{"compound": "NbWVC3", "space_group": "Amm2", "method": "PBEsol", "bulk modulus [GPa]": 323}
{"compound": "SiP", "space_group": "R3m", "method": "HISS", "computed smallest direct gap [eV]": 3.025, "measured": "SiP (Cmc21): band gap = 1.71 eV"}
{"compound": "4H-SiC", "space_group": "P63mc", "system": "+1.6% uniaxial strain along [11-20]", "method": "r²SCAN", "mean transverse strain [%]": -0.216}
{"compound": "LaTeF", "space_group": "P-6m2", "method": "r2SCAN0", "computed smallest direct gap [eV]": 2.315}